First-principles data

* Ga₂O₆Ru (P321): DFT-r2SCAN cell volume per atom 10.3 Å3/atom
* TiTa2O7 (Pnna), no spin: r2SCAN+rVV10 cell volume per atom 11.4 Å3/atom
* BaAg (Cmcm): DFT-r2SCAN cell volume per atom 36.4 Å3/atom [observed: BaAg (Pnma): volume 35.86 Å³/atom (diffraction)]
* CO₂Si₂ (Cmc2₁): r2SCAN+rVV10 cell volume per atom 11.3 Å3/atom
* AlB₄CrNiTcV₂ (Pmm2): DFT-r2SCAN cell volume per atom 9.6 Å3/atom
* Bi2GaSnTe6 (P-1): r2SCAN+rVV10 cell volume per atom 33.8 Å3/atom
* Fe2CoGa (F-43m): DFT-r2SCAN cell volume per atom 11.8 Å3/atom [observed: Fe2CoGa (Fm-3m): volume 11.99 Å³/atom (diffraction)]
* LuMoGe (P-62m): DFT-r2SCAN cell volume per atom 18.9 Å3/atom
* Y2FeNi9 (Immm): DFT-r2SCAN cell volume per atom 13.4 Å3/atom
* N₂NiZr (Cmcm): DFT-r2SCAN cell volume per atom 11.7 Å3/atom
* RuSi3 (P21): DFT-r2SCAN cell volume per atom 16.2 Å3/atom
* In₃Na (Pm-3m): DFT-r2SCAN cell volume per atom 25.0 Å3/atom
* ClF₄KRb₂SeZr (Imm2): DFT-r2SCAN cell volume per atom 26.3 Å3/atom
* IrNi₂O₅ (C2/c): r2SCAN+U cell volume per atom 9.8 Å3/atom
* AuGeNbO₅ (P3): DFT-r2SCAN cell volume per atom 11.9 Å3/atom
* Br₂Hf₂Se (P6₃/mmc): r2SCAN+D4 cell volume per atom 22.6 Å3/atom
* O₅RuV₂ (P-1): DFT-HSE06 cell volume per atom 10.0 Å3/atom
* molybdenum tetraphosphide (C2/c), non-spin-polarized: r2SCAN+rVV10 cell volume per atom 16.2 Å3/atom
* Al2O2(O2) (P-1): DFT-r2SCAN cell volume per atom 8.8 Å3/atom [observed: Al2O2(O2) (Pnma): volume 9.87 Å³/atom (diffraction)]
* Ag₂CaO₅Y₂ (Immm): DFT-r2SCAN cell volume per atom 14.7 Å3/atom
* Mn2VI6 (Pnnm): r2SCAN+U+rVV10 cell volume per atom 33.4 Å3/atom
* VPt2Al3 (R-3m): DFT-r2SCAN cell volume per atom 15.3 Å3/atom
* AlInN₂ (P3m1), non-spin-polarized: r2SCAN+rVV10 cell volume per atom 12.8 Å3/atom
* NO₅PrSrTc₂ (I222): DFT-r2SCAN cell volume per atom 12.4 Å3/atom
* OZr₃ (Cmc2₁): DFT-PBEsol cell volume per atom 17.4 Å3/atom [observed: OZr3 (R-3c): volume 17.83 Å³/atom (diffraction)]
* GeS₃ (P1): r2SCAN+rVV10 cell volume per atom 25.8 Å3/atom
* BiCo₃ (P2₁/c): r2SCAN+rVV10 cell volume per atom 16.6 Å3/atom
* CsNiO₂ (I-42d): r2SCAN+U cell volume per atom 17.6 Å3/atom
* MnPd4H (C222): DFT-r2SCAN cell volume per atom 13.0 Å3/atom
* BiCr₂Si (C2/m): r2SCAN+rVV10 cell volume per atom 17.8 Å3/atom
* O₅Sn₃Te (P2₁/m): r2SCAN+rVV10 cell volume per atom 15.7 Å3/atom
* Ni2CoMoO6 (R3): r2SCAN+U cell volume per atom 10.3 Å3/atom